Calculated properties

DFT (r2SCAN) gives tetragonal CsKMg$_{2}$Sb$_{2}$ (P4mm) a harmonic mean of the directional hole effective masses of 0.527 mₑ, a G$_{Hill}$ of 11.59 GPa, an aggregate Young's modulus Y (VRH) of 28.79 GPa, an elastic stiffness c11 of 51.82 GPa, an elastic stiffness c12 of 6.15 GPa and an elastic stiffness c13 of 10.76 GPa.
PET-MAD-S 1.6 (machine-learned potential) gives orthorhombic FrGaP (Immm) a ΔE$_{f}$ of -0.48 eV atom⁻¹.
HSE12s predicts that monoclinic NaSnF$_{2}$Br (010) (P2$_{1}$/m) (4.0 Å thick layer) has an E$_{vac}$ − E$_{CBM}$ of 1.66 eV.
DFT (r2SCAN) predicts that NbC (P-6m2) has an elastic stiffness c33 of 715.6 GPa, an elastic stiffness c44 of 33.35 GPa and a Hill-averaged Poisson ratio of 0.347. When NbC (cubic, Fm-3m) is measured, the Poisson's ratio is 0.22 (293 K).
DFT (PBEsol) gives monoclinic Au$_{3}$InSbBi (010) (P2$_{1}$/m) (8.2 Å thick layer) a γ$_{surf}$ of 0.49 J/m^2.
MVS predicts that monoclinic Ga$_{6}$N$_{5}$As (Cm) has a D(E) averaged from about 0.4 eV below to about 0.4 eV above E$_{F}$ of 0.026 states/eV per atom.
PET-OMat-S (machine-learned potential) gives tetragonal Pt$_{2}$CuIn (P4/mmm) an elastic stiffness c44 of 66.71 GPa, a Hill-averaged Poisson ratio of 0.336, an isotropic aggregate V$_{P}$ of 4.075 km s⁻¹, a polycrystalline transverse sound velocity of 2.027 km s⁻¹ and a Debye temperature from elastic constants of 269.7 K.
DFT (r2SCAN) predicts that hexagonal niobium dicarbide (NbC$_{2}$) (P6$_{3}$/mmc) has a D(E) averaged from about 0.4 eV below to about 0.4 eV above E$_{F}$ of 0.351 states/eV per atom.
DFT (r2SCAN) predicts that a neutral vacant In site (next to 2 As and 2 N) in orthorhombic In$_{2}$Al$_{2}$NAs$_{3}$ (Amm2) (32 atoms per supercell) has a mean outward displacement of first-shell atoms from the defect site of 0.138 Å and a greatest distance moved by any host atom of 0.393 Å.
hybrid DFT (HSE06) predicts that a neutral Ga vacancy (6-fold site) in Pd6Ga8Al (R-3) (30-atom cell) has a D(E) averaged from about 0.4 eV below to about 0.4 eV above E$_{F}$ of 0.221 states/eV per atom.
HISS gives orthorhombic Na$_{2}$PtS$_{2}$ (100) (Cmc2$_{1}$) (3.6 Å thick layer) a calculated smallest direct gap of 2.330 eV.
DFT (r2SCAN) predicts that a neutral In vacancy (next to 9 Ag and 3 In) in Ag5In4 (P-1) (36-atom cell) has a mean outward displacement of first-shell atoms from the defect site of -0.110 Å and a greatest distance moved by any host atom of 0.845 Å.
DFT (r2SCAN) gives monoclinic Ta$_{4}$V$_{2}$Si$_{5}$ (C2/c) a D(E) averaged from about 0.4 eV below to about 0.4 eV above E$_{F}$ of 0.509 states/eV per atom.
PET-OMat-S (machine-learned potential) gives a neutral Hf-on-Al antisite (next to 3 Al, 8 Co and 3 Hf) in HfCo3Al2 (P-3m1) (36-atom cell, from the pure elements) a defect formation energy of 0.77 eV.
hybrid DFT (HSE06) gives a neutral vacant O site (site 5 of 6) in monoclinic Rb$_{3}$VCO$_{8}$ (Cm) (26 atoms per supercell) a calculated largest eigenvalue gap in the neighborhood of the Fermi level of 4.248 eV and a calculated HOMO-LUMO gap of 4.248 eV.
r2SCAN+rVV10 gives Ba4Nb2O9 (P63/m) a ΔE$_{f}$ of -3.20 eV atom⁻¹.
DFT (r2SCAN) gives monoclinic Sc$_{6}$SeS$_{5}$ (010) (C2/m) (11.0 Å thick layer) a WF of 2.76 eV.
HISS gives orthorhombic Pb$_{4}$CdS$_{5}$ (100) (Immm) (8.2 Å thick layer) (remark: doubtful: the cells may differ in a second way, such as a distortion that only some of them made, so their differences needn't come from the stated change) a calculated smallest direct gap of 2.352 eV.
rVV10 predicts that a neutral vacant Y site in tetragonal Y$_{2}$Co$_{3}$AlGe$_{4}$ (P-4m2) (30-atom host supercell, chemical potentials taken from the elemental phases) (remark: doubtful: it includes the strain energy of another functional's geometry) has a defect formation energy of 3.59 eV.
hybrid DFT (HSE06) gives Te-site S in cubic K$_{3}$TeH (Pm-3m) (sublattice concentration 1/8) a calculated largest eigenvalue gap in the neighborhood of the Fermi level of 3.904 eV and a calculated HOMO-LUMO gap of 3.904 eV.
MACE-MPA-0 (machine-learned potential) gives monoclinic Mg$_{2}$Zn$_{4}$S$_{5}$Te (Cm) a Debye temperature from elastic constants of 287.8 K.
DFT (r2SCAN) gives hexagonal Sc$_{3}$Ru$_{3}$BP$_{2}$ (10-10) (P-62m) (5.6 Å thick layer) a mean nearest-neighbour distance of 2.417 Å, a film thickness (nucleus to nucleus) of 4.207 Å and a shortest interatomic contact of 2.278 Å.
MACE-MPA-0 (machine-learned potential) gives orthorhombic Ca$_{3}$Nb$_{3}$Ir$_{6}$AlZn$_{2}$ (F222) a polycrystalline transverse sound velocity of 1.810 km s⁻¹ and a Debye temperature from elastic constants of 225.7 K.
r2SCAN+SOC gives tetragonal V$_{2}$MoSi (P4$_{2}$/mmc) a ΔE$_{f}$ of -0.49 eV atom⁻¹.
r2SCAN+D3(BJ) gives a 2D sheet of rhombohedral uranyl fluoride (UO$_{2}$F$_{2}$) (R-3m) (3 layers thick) a valence band maximum below the vacuum level of 9.14 eV.
DFT (r2SCAN) predicts that a neutral vacant P site in orthorhombic HfV$_{2}$P (Cmcm) (24 atoms per supercell) has a mean outward displacement of first-shell atoms from the defect site of -0.025 Å and a greatest distance moved by any host atom of 0.069 Å.
hybrid DFT (HSE06) gives the (0001) surface of rhombohedral lanthanum lutetium oxide (LaLuO$_{3}$) (R-3) (10.2 Å thick layer) a mean nearest-neighbour distance of 2.226 Å, a film thickness (nucleus to nucleus) of 9.077 Å and a shortest interatomic contact of 2.171 Å.
DFT-LDA gives the (100) surface of Au3Cu (I4/mmm) (9.9 Å film) a D(E) averaged from about 0.2 eV below to about 0.2 eV above E$_{F}$ of 0.253 states/eV per atom.
hybrid DFT (HSE06) gives Fe3Ge (Pm-3m) a D(E) averaged from about 0.4 eV below to about 0.4 eV above E$_{F}$ of 0.366 states/eV per atom, a DOS spin polarization near E$_{F}$ of -28.32 % and a largest on-site spin moment of 3.004 μB. When it is measured, the ordered moment is 2.2 μB (for Fe, magnetization and Mossbauer spectroscopy).
DFT (PBEsol) predicts that cubic MoCoSi (110) (F-43m) (7.8 Å thick layer) has an E$_{vac}$ − E$_{CBM}$ of 4.81 eV.
LDA (VWN) predicts that Sc-site Pb in AlB2-type scandium diboride (sublattice concentration 1/8) has a D(E) averaged from about 0.4 eV below to about 0.4 eV above E$_{F}$ of 0.318 states/eV per atom.
DFT (r2SCAN) predicts that trigonal Co$_{2}$Ag$_{3}$Cu (P3m1) has a total magnetic moment per atom of 0.63 μB per atom.